With SevenNet-0 (machine-learned potential), we obtain for orthorhombic Ba3Ti2SnO9 in Cmmm, #65 a cell volume per atom of 13.6 A^3/atom.
Calculations on MoSi2-type AlAu2 with DFT-PBEsol yield a cell volume per atom of 16.1 A^3/atom.
With PET-MAD-S 1.6+D3(BJ) (machine-learned potential), we obtain for CuAlSSe in Cc a cell volume per atom of 19.6 A^3/atom.
With GFN1-xTB (tight binding), we obtain for W2MoReS8 in P-6m2 (at 0.5 GPa) (remark: doubtful: it relaxed to a cell whose proportions differ from the given one's by over 8%) a cell volume per atom of 17.1 A^3/atom.
Calculations on PtNi in P-3m1 with EAM (force field) yield a cell volume per atom of 12.9 A^3/atom.
With DFT-r2SCAN, we obtain for hcp Sc in P63/mmc, #194 a cell volume per atom of 25.0 A^3/atom. Measurements on it find a volume of 24.97 Å³/atom (diffraction).
Calculations on hexagonal MoTaTe4 in P-6m2, #187 (-1% biaxial strain in the (0001) plane) with rev-vdW-DF2 yield a cell volume per atom of 25.7 A^3/atom.
With DFT-PBEsol, we obtain for alpha-LiAlO2 (-0.5% uniaxial strain along [0001]) a cell volume per atom of 8.1 A^3/atom. Experiment gives unstrained LiAlO2 (P41212) a volume of 10.52 Å³/atom (diffraction).
With MACE-MPA-0 (machine-learned potential), we obtain for tetragonal Sr3HfSnO7 in I4mm, #107 (+1.5% biaxial strain in the (001) plane) a cell volume per atom of 15.1 A^3/atom.
Calculations on BiSb3Te6 in R3m with PET-OMat-S+D3(BJ) (machine-learned potential) yield a cell volume per atom of 32.5 A^3/atom.
Calculations on hexagonal ordered Hf0.25Ti0.75N in P-6m2, #187 with MACE-MPA-0 (machine-learned potential) yield a cell volume per atom of 10.0 A^3/atom.
With PET-OMat-S (machine-learned potential), we obtain for tetragonal Hg3S2Se in I-4m2, #119 a cell volume per atom of 28.2 A^3/atom.
With PET-OMAD-S (machine-learned potential), we obtain for rhombohedral InSbSe3 in R3m, #160 (at 4 GPa) a cell volume per atom of 22.9 A^3/atom.
With DFT-PBE, we obtain for tetragonal Ta2CN in P4/nmm, #129 (+2% biaxial strain in the (100) plane) a cell volume per atom of 11.3 A^3/atom.
With SevenNet-0 (machine-learned potential), we obtain for LiSbF4 in R-3m a cell volume per atom of 13.2 A^3/atom.
Calculations on hexagonal HfRu3AlN3 in P-6m2, #187 with DFT-PBEsol yield a cell volume per atom of 11.6 A^3/atom.